Simulation summary

rosiaite-type PbSb2O6, uniaxially strained by -0.75% along [1-100] by HSE06@PBE -> calculated band gap 3.09 eV [observed: PbSb2O6 (P-31m): optical gap = 3.54 eV (taking the edge as indirect, at an unstated temperature, by diffuse reflectance, on a powder)]
CuO [P63mc] by DFT (PBEsol) -> density of states within about 0.2 eV of the Fermi level 1.181 states/eV per atom
Cu2TiSe2Te [Imm2] by mBJ (remark: doubtful) -> hole mass (harmonic mean over directions) 0.834 m_e
Al2Ni2PtIrTi2 [P-4m2] by PET-OMat-S (machine-learned potential) -> lowest optical phonon at the zone centre (negative if imaginary) -36.16 cm⁻¹
YCa3 [Cmmm], pressure: 8 GPa by DFT (PBEsol) -> volume 29.0 Å³ per atom
WGe2 [I4/mmm] by DFT (PBEsol) -> density of states within about 0.2 eV of the Fermi level 0.285 states/eV per atom, mean Fermi velocity 4.626 10⁵ m/s
Cs2LuScSe4 [R-3m] by hybrid DFT (HSE06) -> volume 30.4 Å³ per atom
GeBi4STe6 [P-3m1] by r²SCAN+rVV10 -> hole mass (harmonic mean over directions) 0.195 m_e
AlNaS2 [R-3m] by mBJ -> mean electron mass 0.39 electron masses
CTe2 [Pnma] by mBJ -> mean electron mass 0.94 electron masses
Nb6Mg3O11 [P-3m1] by MACE-MPA-0 (machine-learned potential) -> volume 12.3 Å³ per atom [observed: volume = 11.80 Å³/atom (diffraction)]
Fe4O5 [Cmcm] by DFT (r2SCAN) (remark: not the ground state; doubtful) -> volume 9.9 Å³ per atom [observed: volume = 9.94 Å³/atom (diffraction)]
SbAsTe3 [Pm], ordering with Pm symmetry, 67% of pairs unlike by PET-OMat-S+D3(BJ) (machine-learned potential) -> volume 30.8 Å³ per atom
RhCaAs [P213], pressure: 4 GPa by DFT (LDA) -> density of states within about 0.4 eV of the Fermi level 0.332 states/eV per atom
TlNa2AsO4 [I-42m] by SevenNet-l3i5 (machine-learned potential) -> energy of formation -1.49 eV per atom
SnAl2ZnO6 [R3], ordering with R3 symmetry, 46% of pairs unlike by DFT (PBEsol) -> volume 9.9 Å³ per atom
Bi2NiCoIn2 [R3m], with the lattice vectors of In2CoNiSb2 by vdW-DF-cx -> density of states within about 0.2 eV of the Fermi level 0.435 states/eV per atom
Ga4Zn3PtSr2 [P-4m2] by DFT (r2SCAN) -> calculated band gap 0.00 eV
Na3Cl2Br [P-3m1] by DFT (PBEsol) -> mean electron mass 0.36 electron masses
SiGa [I-4m2] by DFT (r2SCAN) -> energy of formation 0.36 eV per atom
RaRbF6 [P3] by HISS (remark: doubtful: the cells may differ in a second way, such as a distortion that only some of them made, so their differences needn't come from the stated change) -> density of states within about 0.4 eV of the Fermi level 0.346 states/eV per atom
Pd5MnSi [P4/mmm], (001)-plane biaxial strain: +2.4% by PBEsol+DMFT -> largest lasting moment of a d shell in the paramagnet 4.155 μB, largest instantaneous moment of a d shell 4.230 μB
Al4NP2Sb [Pm], with the lattice vectors of Ga4NP2Sb by optPBE-vdW -> density of states within about 0.2 eV of the Fermi level 0.140 states/eV per atom
Li4HfSc5 [P4/mmm], with the lattice vectors of Sc5HfCu4 by DFT (r2SCAN) -> calculated band gap 0.00 eV
Hf2Ti2In [Pmmm], +2% biaxial strain in the (001) plane, other dimensions held by DFT (PBEsol) -> density of states within about 0.2 eV of the Fermi level 1.116 states/eV per atom, mean in-plane stress, positive in tension 4.530 GPa
cubic PbHfO3 [Pm-3m] by DFT (PBEsol) -> mean electron mass 0.26 electron masses
ordered Cd0.25Zn0.75O [R-3m], (0001)-plane biaxial strain: -1% by DFT (PBEsol) (remark: doubtful: the gap is so narrow that the bands may be inverted) -> hole mass (harmonic mean over directions) 0.799 m_e
beta-GaS [P63/mmc], at 4 GPa by rev-vdW-DF2 -> volume 19.8 Å³ per atom [observed: GaS (P63/mmc) at ambient pressure: volume = 21.57 Å³/atom (diffraction)]
CS2 [Cmce], pressure: 4 GPa by GW (G0W0 from r²SCAN) -> calculated band gap 4.22 eV
AlCo5IrMo [Amm2] by DFT (LDA) -> density of states within about 0.2 eV of the Fermi level 1.201 states/eV per atom
LaY3Si4 [Pm], Amm2 order with 39% unlike pairs by hybrid DFT (HSE06) -> calculated band gap 0.00 eV
SnCuPd2 [P4/mmm], pressure: 6 GPa by hybrid DFT (HSE06) -> calculated band gap 0.00 eV